Simulation summary

1. Al3LaPt4 (space group R-3m, No. 166): HISS average volume per atom 17.6 Å3/atom
2. Co2MgMn (space group P4/mmm, No. 123): DFT-PBEsol average volume per atom 12.0 Å3/atom
3. CsH2NaPt (space group R3m, No. 160): DFT-HSE06 average volume per atom 28.3 Å3/atom
4. GeInK (space group P-6m2, No. 187): r2SCAN+rVV10 average volume per atom 31.9 Å3/atom
5. Ti4GaC2As (space group P-6m2): SOGGA average volume per atom 13.0 Å3/atom
6. TaVZr2 (space group R-3m, No. 166): DFT-PBEsol (remark: not the ground state) average volume per atom 18.7 Å3/atom
7. AgBa2CCo (space group P4/mmm, No. 123): DFT-r2SCAN average volume per atom 25.0 Å3/atom
8. calcium peroxide (space group Pa-3, No. 205): DFT-HSE06 average volume per atom 13.3 Å3/atom
9. GaBP2 (space group Cm): DFT-r2SCAN average volume per atom 15.7 Å3/atom
10. As4GeMg2Sn (space group I-4, No. 82): WC average volume per atom 26.5 Å3/atom
11. AsMn3Pt (space group P-4m2, No. 115): DFT-HSE06 average volume per atom 21.0 Å3/atom
12. Al8As3P4Sb (space group P3m1, No. 156), -1.5% uniaxial strain along [11-20]: r2SCAN+SOC average volume per atom 22.2 Å3/atom
13. PbZn3Se2STe (space group Cm): DFT-r2SCAN average volume per atom 25.8 Å3/atom
14. calcite-type indium borate: PET-OMAD-S (machine-learned potential) average volume per atom 10.5 Å3/atom; vs measured: volume 10.36 Å³/atom (296 K, diffraction)
15. Si7Sn5 (space group P3m1, No. 156): DFT (LDA) average volume per atom 24.7 Å3/atom
16. CuPbBi (space group F-43m), at 3 GPa: DFT-PBEsol average volume per atom 24.0 Å3/atom